Calculated properties

| formula | space group | case | method | ΔEf [eV/atom] | experiment |
|---|---|---|---|---|---|
| LaPSeS₃ | I4₁cd, tetragonal | - | r2SCAN+rVV10 | -1.3 | - |
| FrUTaO₆ | Imma, orthorhombic | no spin | r2SCAN | -3.1 | - |
| Bi₄SnSe₇ | P-3m1, trigonal | - | r2SCAN+rVV10 | -0.4 | - |
| Li3LaSb2 | P-3m1 | - | r2SCAN | -1.0 | - |
| boron phosphide | R3m, rhombohedral | - | PBE0 | -0.5 | BP (F-43m): formation enthalpy = -115 kJ/mol (give or take 0.024, from β-rhombohedral boron and white phosphorus, at 298 K, by fluorine combustion calorimetry) |
| Nb₂Ni₃S₈ | Pbam, orthorhombic | - | r2SCAN | -0.9 | - |
| Pd₃BeH | P4/mmm, tetragonal | - | r2SCAN | -0.3 | - |
| Ni₃FeO₄ | C2/m, monoclinic | - | r2SCAN+U | -1.3 | - |
| ScZrP₂ | P4/mmm, tetragonal | - | r2SCAN | -1.6 | - |
| Na2BaHg3As3 | P-62m | - | r2SCAN | -0.4 | - |
| MgZn₂BN₃ | P6₃mc, hexagonal | - | r2SCAN+rVV10 | -0.6 | - |
| cadmium silicon phosphide | Pna2₁, orthorhombic | - | r2SCAN+rVV10 | -0.3 | CdSiP2 (I-42d): formation enthalpy = -108.8 kJ/mol |
| Na₃TbCd₂Pb₂ | Fmm2, orthorhombic | - | r2SCAN | -0.3 | - |
| Sc₃Al₂C₂O₂N | R-3m, rhombohedral | - | r2SCAN | -2.0 | - |
| Hg₃TeF₆ | R-3, rhombohedral | - | rev-vdW-DF2 | -1.5 | - |
| ullmannite-type PdSbTe | - | - | r2SCAN | -0.4 | - |
| cadmium iodate | P2₁, monoclinic | - | r2SCAN | -0.6 | - |
| Li₂SeCl₆ | P-31m, trigonal | - | r2SCAN+rVV10 | -1.1 | - |
| niobia | P2, monoclinic | - | HSE06 | -2.7 | Nb2O5 (phase not stated): formation enthalpy = -463.2 kcal/mol (298 K) |
| YZnAl | P-3m1, trigonal | - | r2SCAN | -0.5 | - |
| PbCuScS3 | Cmcm | - | r2SCAN | -1.2 | - |
| RbNbSe₂S | Cmc2₁, orthorhombic | - | r2SCAN+rVV10 | -1.2 | - |
| Ti₂InN | R-3m, rhombohedral | - | r2SCAN | -1.2 | - |
| SrSn₃ | P4mm, tetragonal | - | r2SCAN | -0.4 | - |